formula	space group	system	experiment	theory	remark	result
Hf$_2$PtSnS$_8$	-	two-dimensional crystal	-	r2SCAN meta-GGA	-	E$_{vac}$ − E$_{VBM}$ 6.6 eV
InAlPSb	Pmm2	-	-	GW (G₀W₀@PBE)	-	calculated band gap 0.7 eV
In2PBr	Pmn21	-	-	PBE+D3(BJ)	-	cell parameter a 3.857 angstrom; unit-cell edge length b 11.20 angstrom; cell length c 5.477 angstrom; density ρ 4.782 g/cm^3; mean NN distance 2.665 angstrom; d$_{min}$(Br–first shell) 2.759 angstrom
PZT 50/50 (Pb$_2$ZrTiO$_6$)	P4/mmm, No. 123	at 7.5 GPa	-	DFT-LDA	-	average volume per atom 12 Å³ per atom
Ta2NbW2C5	R-3m	+1.5% biaxial strain in the (0001) plane	-	GGA-PBEsol	-	average volume per atom 11 Å³ per atom
rock-salt tin carbide	-	-	-	GGA-PBEsol	-	density of states within about 0.2 eV of the Fermi energy 0.424 states/eV per atom; ⟨v$_F$⟩ 6.601 10⁵ m/s
1T-TiSe2	P-3m1	-	-	DFT-LDA	-	density of states within about 0.2 eV of the Fermi energy 0.326 states/eV per atom; ⟨v$_F$⟩ 4.267 10⁵ m/s
ScIn$_2$GaO$_6$	R3, No. 146	+3% biaxial strain in the (0001) plane	-	GGA-PBE	-	mean biaxial stress (tension positive) 9.318 GPa
Pb$_2$SbBr	P3m1, No. 156	+1.5% biaxial strain in the (0001) plane, other dimensions held	-	r2SCAN meta-GGA	-	m$_e$* 0.38 m_e
SnGeSi$_4$N$_8$	Pm, No. 6	+2.4% uniaxial strain along [100]	-	GFN1-xTB (tight binding)	-	hole effective mass (harmonic mean over directions) 2.303 m_e; strain energy E$_s$ 3.834 meV/atom; uniaxial stress (+ tensile, − compressive) 4.356 GPa
wurtzite gallium(III) phosphide	-	-	GaP (wurtzite, P63mc): band gap 2.13 eV (nanostructure, 4 K)	PBE0	-	calculated band gap 2.8 eV
Y$_3$TlZnP$_4$	P-43m, No. 215	-	-	SevenNet-0 (machine-learned potential)	-	average volume per atom 30 Å³ per atom
theta-Al2O3	C2/m	-4.5% biaxial strain in the (001) plane, other dimensions held	-	GGA-PBEsol	-	strain energy E$_s$ 54.23 meV/atom; mean biaxial stress (tension positive) -21.27 GPa; hole effective mass (harmonic mean over directions) 4.174 m_e
LuPtBi	P4$_2$/mmc, No. 131	-	-	r2SCAN+rVV10	doubtful: it includes the strain energy of another functional's geometry	ΔH$_f$ -0.8 eV atom⁻¹
zinc silicon nitride (ZnSiN$_2$)	P-6m2, No. 187	at 3 GPa	-	r2SCAN+rVV10	-	density of states within about 0.2 eV of the Fermi energy 0.361 states/eV per atom; ⟨v$_F$⟩ 3.804 10⁵ m/s
HfMoN2	P-3m1	+1.6% biaxial strain in the (11-20) plane	-	r2SCAN meta-GGA	-	density of states within about 0.2 eV of the Fermi energy 0.276 states/eV per atom; ⟨v$_F$⟩ 3.664 10⁵ m/s; strain energy E$_s$ 11.11 meV/atom; mean biaxial stress (tension positive) 10.25 GPa
Fe$_3$NiB$_4$	Cm, No. 8	-	-	r2SCAN+rVV10	-	calculated band gap 0.0 eV
MnFe$_2$Ni$_9$	P-3m1, No. 164	-1.5% biaxial strain in the (0001) plane	-	GGA-PBEsol	-	cell parameter a 4.868 angstrom; cell length c 6.109 angstrom; density ρ 9.205 g/cm^3; mean NN distance 2.429 angstrom; d$_{min}$(Fe–first shell) 2.434 angstrom; distance from iron to the furthest atom in its first coordination sphere 2.470 angstrom
vanadium(III) chloride (VCl$_3$)	R-3, No. 148	+1.5% biaxial strain in the (0001) plane, other dimensions held	-	DFT-LDA	not the ground state	total magnetic moment per atom 0.0 Bohr magnetons per atom
BiSbSTe2	R3m	-	-	HSE06@PBE	-	calculated direct band gap 0.177 eV
Sn$_4$S$_5$Se$_3$	Cm, No. 8	-	-	GGA-PBEsol	-	cell parameter a 12.76 angstrom; unit-cell edge length b 7.551 angstrom; cell length c 7.375 angstrom; density ρ 4.951 g/cm^3; mean NN distance 2.608 angstrom; cell angle beta (conventional cell) 124.6 degrees
NbWC	P3m1	-	-	GGA-PBEsol	without LO-TO splitting	highest Γ-point phonon frequency 668 cm⁻¹
Au2AgSn	P-6m2	-	-	GGA-PBEsol	-	density ρ 12.20 g/cm^3
RuAl	P4/mmm	on the lattice of RuNi	-	SevenNet-0 (machine-learned potential)	without LO-TO splitting	highest Γ-point phonon frequency 395 cm⁻¹